Calculated properties

With r2SCAN, we obtain for Li2Ni3VO8 (space group P2/c) a magnetization M of 0.21 Bohr magnetons per atom.
Calculations on Ba2FeTaO6 (space group P4/mmm) (+1.5% shear strain between [001] and [110]) with PBE yield a magnetization M of 0.41 Bohr magnetons per atom.
Calculations on ErGa2 (space group P6/mmm) ((10-10) in-plane biaxial strain of -0.5%) with SCAN yield a magnetization M of 0.97 Bohr magnetons per atom.
With PBE+D3(BJ), we obtain for W3ReS8 (space group P-6m2) (pressure: 0.5 GPa) a magnetization M of 0.03 Bohr magnetons per atom.
Calculations on GaVTe4 (space group P-6m2) (at the lattice parameters of AlVTe4) with r2SCAN yield a magnetization M of 0.18 Bohr magnetons per atom.
With PBE+U, we obtain for SrLaFeO4 (space group Cmcm) a magnetization M of 0.00 Bohr magnetons per atom.
With r2SCAN, we obtain for MgFe2O4 (space group Fd-3m) (remark: not the ground state) a magnetization M of 1.43 Bohr magnetons per atom. Measurements on it find a saturation moment per atom of 0.157 μB (spinel).
With LDA+U, we obtain for orthorhombic LuCrO3 (pressure: 9 GPa) (remark: not the ground state) a magnetization M of 0.60 Bohr magnetons per atom.
With PBEsol, we obtain for Mn2NCl (space group P3m1) (ferromagnetic) a magnetization M of 0.69 Bohr magnetons per atom.
Calculations on BiFeSe3 (space group R3m) with LAK yield a magnetization M of 0.62 Bohr magnetons per atom.
With r2SCAN, we obtain for Pt2MnGa (space group Fm-3m) a magnetization M of 1.09 Bohr magnetons per atom.
With PBE+U, we obtain for Mn2SbFeO6 (space group P2_1/c) a magnetization M of 0.50 Bohr magnetons per atom. In the lab, Mn2SbFeO6 (ilmenite-type, Fe/Sb disordered, R-3) shows a saturation moment per atom of 0.435 μB (ceramic, 10 K, SQUID magnetometry).
Calculations on NiAs-type MnSe (space group P6_3/mmc) ((0001) in-plane biaxial strain of +2%, no out-of-plane cell relaxation) with LDA yield a magnetization M of 0.00 Bohr magnetons per atom.
With revPBE, we obtain for MoReSe4 (space group P-6m2) a magnetization M of 0.08 Bohr magnetons per atom.
With HSE06, we obtain for CuNdO2 (space group I4_1/amd) (at the lattice parameters of NaNdO2) a magnetization M of 0.75 Bohr magnetons per atom.
Calculations on HfTiV2O8 (space group P2) with PBE yield a magnetization M of 0.17 Bohr magnetons per atom.
Calculations on Ru5Co (space group P-6m2) with LDA yield a magnetization M of 0.15 Bohr magnetons per atom.
Calculations on CoTi (space group Pm-3m) with PBE (remark: doubtful) yield a magnetization M of 0.00 Bohr magnetons per atom.
Calculations on CsMnCoF5 (space group Imma) with r2SCAN yield a magnetization M of 0.25 Bohr magnetons per atom.
With PBE, we obtain for ordered MnS0.5Te0.5 (space group R3m) (applied [0001]–[11-20] shear of +0.75%) a magnetization M of 2.42 Bohr magnetons per atom.
Calculations on CuNiSi2O6 (space group C2/c) with r2SCAN yield a magnetization M of 0.30 Bohr magnetons per atom.
Calculations on L21 Ru2FeSn with LDA yield a magnetization M of 0.96 Bohr magnetons per atom. As measured, Ru2FeSn (Fm-3m) has a saturation moment per atom of 0.825 μB (Heusler, 77 K, in a field of 7 kOe).
Calculations on FeNiB (space group Fmmm) ((010) in-plane biaxial strain of -3%) with SCAN yield a magnetization M of 0.82 Bohr magnetons per atom.
With SCAN, we obtain for Hf2Ru3N5 (space group I4/mmm) a magnetization M of 0.00 Bohr magnetons per atom.
Calculations on MnS2 (space group Pnnm) ((001) in-plane biaxial strain of +4.5%, no out-of-plane cell relaxation) with PBE yield a magnetization M of 0.00 Bohr magnetons per atom.
With r2SCAN, we obtain for HoNiSb (space group F-43m) a magnetization M of 1.28 Bohr magnetons per atom.
Calculations on Nb3Co3Ge2Si (space group P-62m) with PBEsol (remark: doubtful) yield a magnetization M of 0.16 Bohr magnetons per atom.
Calculations on hcp Ni (space group P63/mmc) (+1.6% uniaxial strain along [1-100]) with r2SCAN yield a magnetization M of 0.68 Bohr magnetons per atom. When unstrained Ni (fcc, Fm-3m) is measured, the saturation moment per atom is 0.61 μB.
With WC, we obtain for Mn2CoNi (space group P4/mmm) a magnetization M of 2.18 Bohr magnetons per atom.
Calculations on SbVSe4 (space group P-6m2) with r2SCAN yield a magnetization M of 0.17 Bohr magnetons per atom.
With PBE, we obtain for ScFeRh (space group Imma) a magnetization M of 0.69 Bohr magnetons per atom.
Calculations on MnBr2 (space group C2/m) (-0.8% biaxial strain in the (001) plane) with MS2 yield a magnetization M of 0.00 Bohr magnetons per atom.